## BaZn2P2 (space group I4/mmm)
GGA-PBEsol results
volume: 21 Å³ per atom
lab value: volume = 21.37 Å³/atom (diffraction)

## Sr2TiSnO6 (space group I4/m)
B3LYP results
theoretical smallest direct gap: 4.669 eV

## SiS2-type BeBr2, ε_[001] = +3%, uniaxial
PBEsol+D3(BJ) results
theoretical band gap: 5.1 eV

## ordered Hf0.5Zr0.5GeO4 (space group C222)
HSE06 results
theoretical smallest direct gap: 4.492 eV

## Ag2CO3 (space group C2/m), using the Na2CO3 cell parameters
PBE+D3 results
theoretical smallest direct gap: 0.877 eV

## HfSiTe (space group P4/nmm), ε_[110] = -1.5%, uniaxial
PBE+D3(BJ) results
lattice constant a: 3.611 Å
lattice constant c: 9.598 Å
density: 8.870 g/cm³
mean distance to the nearest neighbour: 2.724 Å
shortest distance from Te to its first shell of neighbours: 2.874 Å
longest distance from Te to its first shell of neighbours: 2.906 Å
lab value: unstrained HfSiTe (P4/nmm): a = 3.67, c = 9.73 Å (diffraction), density = 8.47 g/cm³ (calculated from lattice parameters)

## LuTaO4 (space group P-4m2)
GGA-PBE results
hole mass (harmonic mean over directions): 1.467 m_e

## zinc-blende AlP, biaxially strained by -1% in the (001) plane
GGA-PBEsol results
density: 2.377 g/cm³
mean distance to the nearest neighbour: 2.361 Å
shortest distance from P to its first shell of neighbours: 2.361 Å
longest distance from P to its first shell of neighbours: 2.361 Å
strain normal to the (001) plane: 1.019 %
lab value: unstrained AlP (cubic, F-43m): density = 2.4 g/cm³ (300 K)

## ordered Mg0.75Zn0.25O (space group Pm-3m), under +1.2% shear between [001] and [110]
HSE06@PBE results
theoretical smallest direct gap: 4.829 eV

## InAl2N3 (space group Cc), biaxially strained by -0.75% in the (001) plane
GGA-PBE results
theoretical band gap: 2.2 eV

## SnGe (space group C2/m), +4.5% biaxial strain in the (010) plane
LDA results
volume: 23 Å³ per atom

## In3PAs2 (space group P3m1), +2% uniaxial strain along [0001]
LDA results
lowest optical phonon at the zone centre (negative if imaginary): 41.61 cm⁻¹

## ordered Zr0.5Ti0.5Se2, 2D slab, ε_biax = +2% in plane
LDA results
remark: doubtful: the k-mesh, or the interpolation on it, may be too coarse
work function: 5.5 eV

## NbFeP (space group F-43m)
r2SCAN+rVV10 results
electron effective mass: 0.29 electron masses

## YPb3 (space group Pm-3m)
GGA-PBE results
volume: 29 Å³ per atom
lab value: volume = 28.05 Å³/atom (diffraction)

## VOBr, sheet
optB86b-vdW+U results
remark: doubtful: the run may have ended in a false, metastable or unconverged electronic or spin state
density of states within about 0.2 eV of the Fermi level: 0.684 states/eV per atom
spin polarisation near the Fermi level: 100 %
largest spin moment on one atom: 1.989 μB

## TaHf2 (space group Fd-3m)
MACE-MPA-0 (machine-learned potential) results
volume: 20 Å³ per atom

## sinoite (Si2N2O), biaxially strained by +1% in the (001) plane
GGA-PBEsol results
energy relative to the unstrained cell: 2.371 meV/atom
mean in-plane stress, positive in tension: 3.442 GPa

## Mn2FeCo (space group Immm), biaxially strained by +0.8% in the (001) plane
GGA-PBEsol results
remark: doubtful
magnetic moment: 1.6 μB per atom

## Ge3C (space group P2/m)
PET-OMat-S (machine-learned potential) results
bulk modulus: 69 GPa

## wurtzite HgS (space group P63mc)
PBE0 results
remark: doubtful: the run may have ended in a false, metastable or unconverged electronic or spin state
theoretical band gap: 0.0 eV
lab value: HgS (P3121): band gap = 2.0 eV (red form)

## ZnGa2Se4 (space group Fmm2)
PET-OMat-S (machine-learned potential) results
volume: 25 Å³ per atom

## Ni9Cd3O16 (space group C2)
PBE+U results
largest spin moment on one atom: 1.790 μB

## MnS (space group R-3m), -1.5% biaxial strain in the (0001) plane
GGA-PBE results
theoretical band gap: 0.6 eV